First-principles data

formula, symmetry, case, functional, remark, result
Cr3KS5, "C2/m, #12", -, r²SCAN+rVV10, -, particle elongation (Gibbs–Wulff construction) 1.06; particle flatness (Wulff model) 1.26; largest {hkl} Wulff area fraction 30 %; average surface energy of the equilibrium crystal shape 0.81 J/m2; formation energy at a particle size of 5 nm -1.069 eV/atom; sphericity Ψ of the equilibrium particle shape 0.90
C2N2 (ethanedinitrile), "Pbca, #61", (001) surface, the study of adsorption in HSE06 (starting from r²SCAN+rVV10's structures), -, HSE06 adsorption energy of CO -0.02 eV
Ag2MgSiTe4, I-42m, Cr on Si's site, "the study of a defect (r²SCAN+rVV10, against HSE06's band edges)", -, "defect formation energy for a midgap Fermi level, minimized over the allowed atomic chemical potentials 1.45 eV"
In7Ir2La(103) surface, "I4/mmm, #139", -, DFT-r2SCAN, -, surface energy σ 0.95 J/m2
CuPt2, "Pnma, #62", -, DFT-r2SCAN, -, ρ 17.68 g/cm^3; ΔE vs. competing phases 28 meV per atom; cohesive energy Ec 5.20 eV/atom; electronic DOS g(EF) 0.76 per eV per atom
SnB2O3F2, P31m, -, r²SCAN+rVV10, -, average electron effective mass 1.20 m0
MgPt7, "Fm-3m, #225", neutral vacant platinum site, DFT-r2SCAN, -, change in net spin moment caused by a single vacancy 0.00 μB
SmCo2Si2, I4/mmm, -, DFT-r2SCAN, -, modulus of rigidity (G) 104 GPa; E-modulus 253 GPa
perite (BiClO2Pb), -, (010) surface, "G₀W₀@r²SCAN, with the vacuum from r²SCAN", -, G0W0 ionization potential 7.60 eV; electron affinity from one-shot GW 4.11 eV
AlAsCdSe(010) surface, "Pca2_1, #29", against: water, "HSE06, as a correction to r²SCAN+rVV10", -, IP (HSE06) 5.64 eV; electron affinity (EA) from the HSE06 hybrid functional 3.38 eV
TeO2 (tellurium(IV) oxide), "P2_12_12_1, #19", "(011) surface, against: SiC", "HSE06, as a correction to r²SCAN", -, IP (HSE06) 6.86 eV; electron affinity (EA) from the HSE06 hybrid functional 2.59 eV
Ce2Ga12Ni(001) surface, "P4/nbm, #125", -, DFT-r2SCAN, -, adsorption energy E_ads of H at the r2SCAN level -0.47 eV; adsorption energy E_ads of N at the r2SCAN level -0.43 eV; r2SCAN-calculated ΔΔE_ads(H − N) -0.04 eV
N6S5 (pentasulfur hexanitride), "C2/c, #15", (021) surface, r²SCAN+rVV10, -, surface energy σ 0.18 J/m2
B20 AlPt, "P2_13, #198", pH: 7, "a Pourbaix diagram (r²SCAN, with tabulated energies of ions and oxides)", -, "aqueous decomposition free energy ΔG_pbx at 1.23 V and pH 7 3.47 eV/atom; fraction of non-O, non-H atoms dissolved or released as gas at pH 7 and 1.23 V 0.00 %; volume ratio of oxygen-containing solid products to the parent phase at pH 7 and 1.23 V 2.7"
NbPdGe, Pnma, -, DFT-r2SCAN, -, net magnetic moment μ 0.00 Bohr magnetons per atom
Rh3SbY(112) surface, "I4mm, #107", -, the study of adsorption in HSE06+D4 (starting from r²SCAN's structures), on one of two sides that nearly tie, adsorption energy ΔE_H calculated with HSE06+D4 -1.023 eV
spinel manganese(II) chromite, -, -, DFT-r2SCAN, -, enthalpy of formation -2.37 eV/atom
Ge2MnSe4, "C2/m, #12", -, r²SCAN+U+rVV10, -, enthalpy of formation -0.43 eV/atom
Al3Pa, "P6_3/mmc, #194", -, DFT-r2SCAN, -, net magnetic moment μ 0.00 Bohr magnetons per atom
Li2CdCl4, Imma, -, DD-r²SCANH with spin-orbit coupling, -, "smallest vertical gap relative to the band gap Eg, both from DD-r2SCANH 0.00 eV"
Cu2O7Sr4, "P2_1/c, #14", -, TASK, -, computed smallest vertical gap minus fundamental gap at the TASK level 0.09 eV
B1 vanadium monocarbide(100) surface, -, slab: large, the study of adsorption in HSE06+D4 (starting from r²SCAN's structures), -, adsorption energy ΔE_O calculated with HSE06+D4 0.655 eV
B2Ni5Zr(103) surface, "Immm, #71", -, RPBE, -, hydrogen adsorption energy calculated with the RPBE functional -0.66 eV; oxygen adsorption energy calculated with the RPBE functional -1.21 eV; RPBE adsorption energy difference E_ads(H) − E_ads(O) 0.55 eV
CuLiO4Sn, "C2/m, #12", -, DFT-r2SCAN, -, maximum local magnetic moment 0.99 μB; magnetic polarization J 0.00 T; FM stabilisation energy against the most favourable competing order -37 meV per magnetic atom
Tm2TeS2, Immm, -, DFT-HSE06, 4f levels left out, computed smallest direct gap 2.82 eV
BeCd3Se4, "I-42m, #121", -, r²SCAN+rVV10, -, computed smallest direct gap 1.58 eV
Fe2O6W, "P4_2/mnm, #136", "ion: H, by: interstitial, directions: 3", "a search for hops corrected in HSE06 (with a learned potential, which alone relaxed some or all structures)", -, HSE06-calculated migration energy Em for 3D diffusion of H_i 1.089 eV
GeMnTi, "P-62m, #189", -, DFT-r2SCAN, -, average volume per atom 15.2 Å^3/atom
CaCoOTe, "P6_3mc, #186", -, r²SCAN+U, -, modulus of rigidity (G) 26 GPa; E-modulus 67 GPa
Ga9Ni2Sc3, "Immm, #71", -, DFT-r2SCAN, -, ρ 6.54 g/cm^3; ΔE vs. competing phases 29 meV per atom; cohesive energy Ec 3.89 eV/atom; electronic DOS g(EF) 0.34 per eV per atom
Ca5Nb4O15, P-3m1, -, DFT-HSE06, -, computed smallest direct gap 4.12 eV
Ag16Ge7O24Si(1-11) surface, "P1, #1", -, DFT-r2SCAN, -, surface energy σ 0.71 J/m2